First-principles data

According to r2SCAN meta-GGA, H8Si9C4O15F6 in P1, No. 1 has an atomic volume of 14.5 Å³/atom.

At the r²SCAN+rVV10 level, the (0001) surface of Na2Zr2In2N in P-3m1 shows a surface energy σ of 0.45 J/m2.

According to r2SCAN meta-GGA, AcFe9Si4 in I4/mcm has a bulk elastic modulus of 118 GPa.

At the r2SCAN meta-GGA level, Ca3Mg2Cu2As4 in P-3m1, No. 164 shows a bulk elastic modulus of 63 GPa.

According to r²SCANh, Cd15Be4GaS20 in P1, No. 1 has a crystallographic density D_x of 4.49 g cm⁻³.

According to a hydrogen-like model (on r²SCAN's band mass), a lithium vacancy (V_Li) in Li4MgZn3N4 in P-43m, No. 215 (remark: a hydrogen-like estimate) has a defect acceptor charge transition level (CTL) relative to E_V from the HSE06 hybrid functional of 0.09 eV and a min(E_T − E_V, E_C − E_T) for the deepest defect level in HSE06 of 0.09 eV.

According to r2SCAN meta-GGA, Hf3Cu2Ag in P4/nmm has a crystallographic density D_x of 12.08 g cm⁻³, an E_hull (compound itself excluded from the hull) of 89 meV per atom, a cohesive energy of 5.02 eV atom⁻¹ and a DOS at E_F of 0.63 per eV per atom.

According to r2SCAN meta-GGA, RbNaAl2Si2 (001) in Pmma, No. 51 has a surface energy σ of 0.07 J/m2.

At the r2SCAN meta-GGA level, Mn4GeAs in P4mm, No. 99 shows an atomic volume of 15.6 Å³/atom.

At the r²SCAN+rVV10 level, MnSn3O8 (21-1) in P2/c, No. 13 shows an E_vac − E_VBM of 6.99 eV.

At the r2SCAN meta-GGA level, Ho2MgHfO6 in P2_1/c, No. 14 (remark: 4f moments left out) shows a net spin moment of 0.00 μB/atom.

At the r2SCAN meta-GGA level, RbSc3O5 in R32, No. 155 shows an atomic volume of 13.6 Å³/atom.

According to a hybrid's calculation of manganese's light (HSE06 ΔSCF on r²SCAN+U's structure, scaled to measurement), CaTh(PO4)2 in P2_1, No. 4 (ion: Mn2+, site: Ca) has an emission energy E_em of Mn²⁺ of 2.28 eV.

According to an optimally tuned hybrid (PBE-based), CsAs2S3 in Imm2, No. 44 has a SR exact-exchange weight from optimal tuning of 30.1 % and a quadratic spread of the Wannier function used to tune the functional of 2.55 Å².

At the r²SCAN+rVV10 level, BaCu2SiTe2Se2 in P3_121, No. 152 shows a formation energy per atom of -0.74 eV atom⁻¹.

According to revTPSS, a hydrogen interstitial defect (H_i) in NbGeSb in P4/nmm, No. 129 (remark: in a cell of 12 atoms) has a binding energy of a single interstitial H atom of -1.22 eV and a relaxation volume of one H interstitial of 4.5 Å3.

According to r²SCAN, against HSE06's band edges, potassium substituting for strontium (K_Sr) in LiSrMgGaSe4 in I-4, No. 82 has an acceptor level above the VBM of 0.46 eV, a distance of the deepest charge transition level from the closer band edge of 0.46 eV, a defect luminescence band maximum of 2.30 eV and a defect capture barrier E_b (classical) of 2.04 eV.

According to r2SCAN meta-GGA, FeNi2 in Cmcm has a bulk elastic modulus of 204 GPa.

According to r²SCAN+rVV10, CuHgBeAlTe4 (100) in Pc, No. 7 has a surface energy σ of 0.42 J/m2.

At the r2SCAN meta-GGA level, CrAl2C2 in C2, No. 5 shows a crystallographic density D_x of 3.76 g cm⁻³, an E_hull (compound itself excluded from the hull) of 268 meV per atom, a cohesive energy of 5.08 eV atom⁻¹ and a DOS at E_F of 0.10 per eV per atom.

According to r2SCAN meta-GGA, Ge2Si (100) in I4/mmm, No. 139 has an E_vac − E_VBM of 4.84 eV.

At the r2SCAN meta-GGA level, InGaO3 in Pna2_1, No. 33 shows an atomic volume of 11.9 Å³/atom. Experimentally, InGaO3 (P63/mmc) has a volume of 11.42 Å³/atom (diffraction).

At the r2SCAN meta-GGA level, ZnPt3O6 in Cmmm, No. 65 shows an atomic volume of 11.2 Å³/atom.

According to r²SCAN+U+rVV10, Tl3CuBr6 in P2_1/c, No. 14 has a modulus of rigidity (G) of 10 GPa and an E of 26 GPa.

According to r2SCAN meta-GGA, MgCu3 in Pm-3m, No. 221 has an atomic volume of 12.9 Å³/atom.

According to r2SCAN meta-GGA, Ba9Ni4Sn5O27 in Cm, No. 8 has an atomic volume of 14.2 Å³/atom.

According to r²SCAN+rVV10, K2HgSnTe4 in I-42m, No. 121 has a formation energy per atom of -0.69 eV atom⁻¹.

At the r²SCAN+rVV10 level, SnSe in R3m, No. 160 shows a net spin moment of 0.00 μB/atom.

According to HSE06 hybrid DFT, LuY2AlO6 in P21/c has a theoretical minimum vertical gap between the valence and conduction bands of 6.68 eV.

At the r²SCAN+rVV10 level, Tl3NbS4 in I-43m shows an atomic volume of 27.8 Å³/atom.

According to HSE06 hybrid DFT, Mg7Co2O9 in Fm-3m, No. 225 has a formation energy per atom of -2.50 eV atom⁻¹.

At the r2SCAN meta-GGA level, Ga3Al5Ge6SiAs9 in Cm shows a bulk elastic modulus of 67 GPa.